Simulation summary

| formula | space group | system | experimental value | theory | remark | ionization energy [eV] |
|---|---|---|---|---|---|---|
| MgCdS2 | P-4m2 | (100) surface, 18.3 Å film | - | LDA | - | 6.27 |
| AcFBrI | - | substitutional Cl on the F site (Cl_{F}) in a sheet, 1 in 9 | - | HSE06 | - | 7.54 |
| Ba2SrS3 | - | (100) film, about 11 Å thick ({110} on the underlying cubic axes), with Pb for the outermost Ba | - | HSE06 | - | 5.10 |
| YBr₃ | #148 | two-dimensional crystal, 1 layer | - | r2SCAN+D3(BJ) | - | 7.91 |
| Ge4SSe2Te | Pm | sheet, 3 layers | - | OFR2 | doubtful | 4.47 |
| Ge₂Si₃ | #15 | (110) face, 9.3 Å film, hydrogen-capped | - | HSE06 | - | 5.12 |
| BaAu2SiSe4 | I222 | (001) surface, 8.2 Å film | - | HSE06 | - | 5.94 |
| BaCuSeF | #129 | (100) face, 4.2 Å film | BaCuSeF (P4/nmm): ionisation energy = 5.17 eV (film, XPS/UPS) | PBEsol | - | 3.63 |
| Cs₂GeF₂Cl₄ | #139 | (100) face, 10.5 Å film | - | HSE06 | - | 7.59 |
| ScBiO₃ | #14 | (001) face, 15.0 Å film | - | r2SCAN | - | 5.61 |
| ZnPS₃ | #148 | two-dimensional crystal, 4 layers | - | HSE06+D3 | - | 6.75 |
| MgCd₂Se₃ | #164 | (101̄0) face, 13.7 Å film | - | HSE06 | - | 6.25 |
| PbSn₂Te₃ | #71 | (010) face, 9.5 Å film | - | PBEsol | - | 4.25 |
| Th₂S₂SeH₂ | - | substitutional As on the Se site (As_{Se}) in a sheet, 1 in 4 | - | HSE12 | - | 7.66 |
| Bi₃AsSe₃ | #11 | (010) face, 10.5 Å film | - | optB86b-vdW | - | 4.90 |
| SrMgZn2F8 | Cmmm | (010) surface, 10.6 Å film | - | r2SCAN | - | 7.65 |